Computed values

Formula & Symmetry & System & Method & Remark & Maximum zone-center phonon frequency (no LO-TO splitting) [cm⁻¹] & lab value \\
\hline
In3Al3N2Sb4 & P3m1 & - & MACE-MPA-0 (machine-learned potential) & without LO-TO splitting & 632 & - \\
2H-Ge & - & +1.2% biaxial strain in the (10-10) plane & DFT (r2SCAN) & without LO-TO splitting & 290 & unstrained Ge (4-layer polytype, P63/mmc): highest zone-centre phonon 299 cm⁻¹ (powder, Raman) \\
In2SeS & R3m & - & PBEsol+D3(BJ) & without LO-TO splitting & 275 & - \\
Ag2CuSn3 & P63/mmc & - & MACE-MPA-0 (machine-learned potential) & without LO-TO splitting & 167 & - \\